First-principles data

W2GeSi3 [I41md], -1% uniaxial strain along [001] by r²SCAN -> volume per atom 13.7 Å^3/atom
Ga4Sb2AsP [P-42m] by PET-MAD-S 1.6 (machine-learned potential) -> volume per atom 25.0 Å^3/atom
BaSrHf2O6 [P4/mmm], +1% uniaxial strain along [010] by r²SCAN -> volume per atom 14.3 Å^3/atom
PbSi3C4 [P3m1] by PBE -> volume per atom 12.3 Å^3/atom
ordered InSe0.5S0.5 [P-6m2] by PBE+D3(BJ) -> volume per atom 27.9 Å^3/atom
Fe2CoNi2 [I4mm] by MEAM (force field) -> volume per atom 11.3 Å^3/atom
In3GaO6 [R3], -3% biaxial strain in the (0001) plane by PBE -> volume per atom 12.0 Å^3/atom
BaCd2PAs [P4mm] by PBEsol -> volume per atom 29.1 Å^3/atom
L12 TiPt3 [Pm-3m] by r2SCAN+rVV10 -> volume per atom 15.0 Å^3/atom [measured: volume 14.80 Å³/atom (diffraction)]
ScNi5 [P6/mmm] by PBE -> volume per atom 12.9 Å^3/atom [measured: volume 12.34 Å³/atom (diffraction)]
Li2NbBiO6 [R-3] by PBEsol -> volume per atom 11.2 Å^3/atom
ordered W0.5Mo0.5 [R-3m], at 3 GPa by PBE -> volume per atom 16.2 Å^3/atom
PtCoSi2 [Pmc21], -2.4% uniaxial strain along [100] by PBE -> volume per atom 13.4 Å^3/atom
AgTe [F-43m] by PBE -> volume per atom 31.7 Å^3/atom [measured: AgTe (Pnma): volume 25.74 Å³/atom (diffraction)]
TaW3Si8 [I4/mmm], +3% uniaxial strain along [001] by MACE-MPA-0 (machine-learned potential) -> volume per atom 13.9 Å^3/atom
Mg2CdZnO4 [P3m1] by PET-OMat-S (machine-learned potential) -> volume per atom 13.4 Å^3/atom
B3N2Sb [P-6m2] by rev-vdW-DF2 -> volume per atom 14.3 Å^3/atom
CsCl-type IrZr by PBEsol -> volume per atom 17.4 Å^3/atom [measured: volume 18.26 Å³/atom (diffraction)]
La2ScAlO6 [P4/mmm], at 4 GPa by MACE-MPA-0 (machine-learned potential) -> volume per atom 12.0 Å^3/atom
AgCuS [Cmcm], at 15 GPa by PBEsol -> volume per atom 13.6 Å^3/atom [measured: AgCuS (Cmcm) at ambient pressure: volume 18.00 Å³/atom (diffraction)]
Ga2AlN3 [P-3m1], at 3 GPa by SevenNet-l3i5 (machine-learned potential) -> volume per atom 9.2 Å^3/atom
L10 NiFe [P4/mmm], -1.2% biaxial strain in the (001) plane by PBEsol -> volume per atom 10.7 Å^3/atom [measured: unstrained NiFe (P4/mmm): volume 11.49 Å³/atom (diffraction)]
Ti8Al4CN3 [P2/m], +3% biaxial strain in the (001) plane by PBE -> volume per atom 14.0 Å^3/atom
Ca3Cu2O4Cl2 [I4/mmm], -1% biaxial strain in the (001) plane by MACE-MPA-0 (machine-learned potential) -> volume per atom 14.9 Å^3/atom